tetragonal Pt3Fe in P4/mmm (biaxially strained by +3.6% in the (001) plane) was studied in DFT (PBE), where its strain normal to the (001) plane equals -4.474 %.
Within r2SCAN+rVV10, orthorhombic Ga2B2N3As in Pmm2 (under an applied pressure of 2 GPa) is found to have a mean electron effective mass of 0.28 electron masses.
Within DFT (PBEsol), IrCu3 in C2/m is found to have a density of 13.01 g/cm³, a mean distance to the nearest neighbour of 2.561 Å, a lattice constant a of 8.613 Å, a lattice constant b of 2.605 Å, a lattice constant c of 4.445 Å and a β of the conventional cell of 101.6 °.
monoclinic RuCoNi2 in Cc (uniaxial strain ∥ [100]: +2.4%, transverse dimensions constant) was studied in DFT (PBE), where its mean distance to the nearest neighbour equals 2.516 Å, its shortest distance from Co to its first shell of neighbours equals 2.502 Å and its longest distance from Co to its first shell of neighbours equals 2.655 Å.
Within DFT-LDA, YAl3N4 in Cmmm (+3% biaxial strain in the (001) plane) is found to have a calculated smallest direct gap of 1.574 eV.
Within DFT (PBEsol), rhombohedral ordered CrAl0.5Ga0.5O3 in R3 (remark: not the ground state) is found to have a largest spin moment on one atom of 2.800 μB.
Within PET-OMat-S (machine-learned potential), IrNi7Si8 in Cm (+2% biaxial strain in the (001) plane) is found to have a volume of 13 Å³ per atom.
trigonal InGaAlP3 in P3m1 was studied in DFT (PBE), where its transverse speed of sound in a polycrystal equals 3.327 km/s and its elastic Debye temperature equals 389.1 K.
A sheet of aluminum nitride (under an in-plane biaxial strain of +0.8%) was studied in DFT (PBE), where its energy relative to the unstrained cell equals 3.165 meV/atom and its mean in-plane stress, positive in tension equals 1.605 N/m.
TaTi2VO8 in Cm was studied in DFT (PBE), where its net magnetic moment equals 0.2 μB per atom.
trigonal K1.5Na0.5SeO4 (uniaxially strained by -1.5% along [1-100]) was studied in HSE06@PBE, where its calculated smallest direct gap equals 5.990 eV.
Within PET-OMat-S (machine-learned potential), WC-type niobium nitride in P-6m2 (sheared by +2.4% between the [1-100] and [11-20] axes) is found to have an energy relative to the unstrained cell of 3.743 meV/atom and a shear stress of 4.619 GPa.
trigonal ordered Ga0.5Al0.5N in P3m1 (uniaxial strain ∥ [1-100]: -1.5%, transverse dimensions constant) was studied in HSE06@PBE, where its calculated band gap equals 4.3 eV.
Within DFT (PBEsol), PbZnTe2 in P-4m2 (remark: doubtful: the gap is so narrow that the bands may be crossed or inverted) is found to have a calculated band gap of 0.1 eV.
orthorhombic indium(III) oxide in Pbcn (biaxially strained by -0.5% in the (100) plane) was studied in DFT (PBE) (remark: doubtful), where its hole mass (harmonic mean over directions) equals 2.217 m_e.
Within MACE-MPA-0 (machine-learned potential), VTi3Si4 in Pmmm is found to have a volume of 14 Å³ per atom.
PbHg2SeTe2 in Imm2 was studied in DFT-LDA, where its volume equals 36 Å³ per atom.
tetragonal Y2PdInSn4 in P4/mmm was studied in TPSS, where its density of states within about 0.2 eV of the Fermi level equals 0.474 states/eV per atom.
Within DFT (PBE), Mg2CdZnO4 in Amm2 is found to have a lattice constant a of 3.359 Å, a lattice constant b of 7.982 Å, a lattice constant c of 8.338 Å, a density of 4.315 g/cm³ and a mean distance to the nearest neighbour of 2.006 Å.
Within DFT (PBEsol), B8 aluminum phosphide (biaxially strained by -0.5% in the (0001) plane) is found to have a density of states within about 0.2 eV of the Fermi level of 0.175 states/eV per atom, a mean Fermi velocity of 5.691 10⁵ m/s, an energy relative to the unstrained cell of 0.590 meV/atom and a mean in-plane stress, positive in tension of -1.237 GPa.
Within rSCAN, cubic LAO (remark: doubtful) is found to have a hole mass (harmonic mean over directions) of 0.910 m_e.
Within MS2, orthorhombic ordered Ta0.5Nb0.5C in Imm2 is found to have a density of states within about 0.2 eV of the Fermi level of 0.832 states/eV per atom and a mean Fermi velocity of 3.169 10⁵ m/s.
trigonal ordered PbHgS1.5Se0.5 in P3m1 (under an applied pressure of 4.5 GPa) was studied in DFT (PBEsol), where its change in volume equals -8.926 %.
Within r2SCAN meta-GGA, hexagonal NiPt in P-6m2 (uniaxial strain ∥ [0001]: +3.6%, transverse dimensions constant) is found to have a density of states within about 0.2 eV of the Fermi level of 1.271 states/eV per atom, a mean Fermi velocity of 2.965 10⁵ m/s, a spin polarisation near the Fermi level of -70.72 %, a largest spin moment on one atom of 0.936 μB and a uniaxial stress, positive in tension of 11.68 GPa. Measurements on unstrained Ni0.5Pt0.5 (alloy, Fm-3m) find an ordered moment of 0.28 μB (for Ni, magnetic diffuse neutron scattering).
tetragonal YNi2Ga2C in I4/mmm was studied in DFT (PBE), where its formation energy equals -0.2 eV per atom.
Within HSE06@PBE, rock-salt cesium fluoride (biaxially strained by +3% in the (001) plane) is found to have a calculated band gap of 7.3 eV. Experimentally, unstrained CsF (Fm-3m) has a band gap of 9.9 eV.
GeSi4C7 in P-6 (+1.5% shear strain between [11-20] and [1-100]) was studied in PBE+D3(BJ), where its energy relative to the unstrained cell equals 1.649 meV/atom and its shear stress equals 2.735 GPa.
trigonal Y2InN3 in P-3m1 was studied in DFT (PBEsol), where its hole mass (harmonic mean over directions) equals 0.456 m_e.
Within MACE-MPA-0 (machine-learned potential), monoclinic Sr2MgB2O6 in C2/m is found to have a volume of 12 Å³ per atom. As measured, it has a volume of 11.35 Å³/atom (113 K, diffraction).
Within HSE06 hybrid DFT, a sheet of antimony triselenide is found to have a calculated smallest direct gap of 1.185 eV.
A sheet of W3Se5S (under an in-plane biaxial strain of +0.5%) was studied in revPBE (remark: doubtful), where its ionization potential equals 5.0 eV.
L12 Pt3Zn was studied in DFT (PBE), where its formation energy equals -0.3 eV per atom.